Ag1 Mg1 Sr1 (space group P4/nmm, tetragonal), on the lattice of SrMgZn by rev-vdW-DF2 -> density of states within about 0.2 eV of the Fermi level 0.658 states/eV per atom
In1 Pd1 Pt1 Sc1 (space group F-43m, cubic) by HSE12 -> lowest optical phonon at the zone centre (negative if imaginary) 79.85 cm⁻¹
Co1 Mg3 Ni2 Pt6 (space group C2/m, monoclinic) by GGA-PBEsol -> density of states within about 0.4 eV of the Fermi level 0.840 states/eV per atom, spin polarisation near the Fermi level -32.00 %, shear modulus (Hill average) 81.88 GPa, Young's modulus (Hill average) 214.3 GPa, highest zone-centre vibration of the computed cell 369.2 cm⁻¹, largest spin moment on one atom 1.865 μB
Fe2Pt (space group Cmmm) by GGA-PBEsol -> density 13.30 g/cm³, mean distance to the nearest neighbour 2.599 Å, lattice constant a 3.671 Å, lattice constant b 11.26 Å, lattice constant c 3.705 Å, mean distance from the Pt site to its 8 nearest neighbours 2.603 Å
IrRhCuSi (space group F-43m) by r²SCAN-L -> formation energy -0.4 eV per atom
La1 Mo1 N3 (space group Pmc2_1, orthorhombic), -0.8% uniaxial strain along [010] by GGA-PBEsol (remark: doubtful) -> mean electronic relative permittivity 15.17, long-wavelength refractive index (mean over directions) 3.894
Ca2ScTaO6 (space group I4/m) by BEEF-vdW (remark: without LO-TO splitting) -> highest zone-center phonon frequency 820 cm⁻¹
CaTiPt2Ge (space group I-4m2) by r²SCAN -> density 9.634 g/cm³, mean distance to the nearest neighbour 2.689 Å, lattice constant a 4.049 Å, lattice constant c 11.58 Å, mean distance from the Pt site to its 5 nearest neighbours 2.581 Å
Li1 Zr3 (space group P6_3/mmc, hexagonal) by HSE -> formation energy 0.3 eV per atom
Mn1 O3 Zn1 (space group R-3, rhombohedral) by HSE -> largest spin moment on one atom 2.760 μB
TaTi3C4 (space group Cmmm) by HSE -> formation energy -1.0 eV per atom
ScZrAl4 (space group F-43m), on the lattice of ScZrGa4 by GGA-PBEsol -> density of states within about 0.2 eV of the Fermi level 0.382 states/eV per atom, Drude plasma energy (mean over directions) 2.708 eV, resistivity times mean free path, ρλ (mean over directions) 25.61 10⁻¹⁶ Ω m²
Mg2 O4 Si1 (space group Fd-3m, cubic), -1.5% uniaxial strain along [111] by rigid-ion Morse (force field) -> volume 10 Å³ per atom [experiment: unstrained Mg2 O4 Si1 (Fd-3m): volume 9.36 Å³/atom (diffraction)]
Cd3 Mg2 S2 Se3 (space group R3m, rhombohedral), on the lattice of Mg2Zn3S2Se3 by r²SCAN -> calculated band gap 1.9 eV
As1 Ca2 Rh3 (space group R-3m, rhombohedral), -1% biaxial strain in the (0001) plane by PET-OMAD-S (machine-learned potential) (remark: without LO-TO splitting) -> highest zone-center phonon frequency 284 cm⁻¹
I6 Si2 V1 (space group C2/m, monoclinic) by rVV10 (remark: without LO-TO splitting) -> highest zone-center phonon frequency 233 cm⁻¹
Nb1 Si2 Ta1 W2 (space group Fmm2, orthorhombic), on the lattice of HfTaW2Si2 by GGA-PBEsol -> lowest optical phonon at the zone centre (negative if imaginary) 97.21 cm⁻¹
Ge1 Sb2 Te4 (space group R3m, rhombohedral), +2.25% shear strain between [1-100] and [0001] by rVV10 (remark: without LO-TO splitting) -> highest zone-center phonon frequency 171 cm⁻¹ [experiment: Ge1 Sb2 Te4 (alloy, R-3m): highest zone-centre phonon 172.5 cm⁻¹ (film, Raman scattering at 633 nm)]
Sn1 Zr3 (space group Pm-3m, cubic) by r²SCAN-L -> density of states within about 0.2 eV of the Fermi level 1.202 states/eV per atom, mean Fermi velocity 2.870 10⁵ m/s
Hf1 Mo1 N2 Zr1 (space group R3m, rhombohedral) by PET-OMAD-S (machine-learned potential) (remark: without LO-TO splitting) -> highest zone-center phonon frequency 562 cm⁻¹
Rb2 Te5 (space group C2/m, monoclinic) by TPSSh -> calculated smallest direct gap 1.187 eV
Bi3 Ga7 N1 P3 (space group R3m, rhombohedral) by r²SCAN -> density 6.152 g/cm³, mean distance to the nearest neighbour 2.362 Å, lattice constant a 4.012 Å, lattice constant c 70.97 Å, mean distance from the Bi site to its 4 nearest neighbours 2.672 Å
Au1 La1 Sn1 (space group F-43m, cubic) by DFT-LDA -> calculated band gap 0.3 eV
Al4 Cu1 Ir1 (space group C2/m, monoclinic) by r²SCAN -> density of states within about 0.2 eV of the Fermi level 0.264 states/eV per atom, Drude plasma energy (mean over directions) 5.000 eV, resistivity times mean free path, ρλ (mean over directions) 15.47 10⁻¹⁶ Ω m²